Calculated properties

Crystal, Symmetry, Case, measured, Theory, Remark, Result
orthorhombic BiSbSe3, #71, -, -, MACE-MPA-0 (machine-learned potential), -, formation enthalpy -0.11 eV per atom
MoN, P63/mmc, -, MoN (P63mc): volume 10.01 Å³/atom (diffraction), MACE-MPA-0 (machine-learned potential), -, V/N 9.9 Å3/atom
SrHfCu2Sb4, P4mm, at 6 GPa, -, PBE, -, electronic density of states near the Fermi level (within about 0.2 eV) 0.350 states/eV per atom
SrMnO3, Pm-3m, -, -, SevenNet-l3i5 (machine-learned potential), not the ground state, polycrystalline longitudinal sound velocity 5.857 km s⁻¹; polycrystalline shear wave velocity 3.575 km s⁻¹; Debye temperature from elastic wave velocities 518.4 K